Calculated properties

orthorhombic SrPtCd (space group Pnma, No. 62) by r²SCAN → logarithmic mean energy of the phonons that couple in r2SCAN 9.6 meV, product of λ and the phonons' mean square energy 26 meV²
hexagonal SrCu (space group P6₃/mmc, No. 194) by rev-vdW-DF2 → volume 30.4 Å³/atom
rhombohedral NaLiNb₂O₆ (space group R3, No. 146) by r2SCAN+rVV10 → formation energy -2.79 eV/atom
orthorhombic CsPbF₃ (space group Pna2₁, No. 33) by r²SCAN → volume 22.1 Å³/atom [measured: CsPbF3 (Pm-3m): volume 21.77 Å³/atom (diffraction)]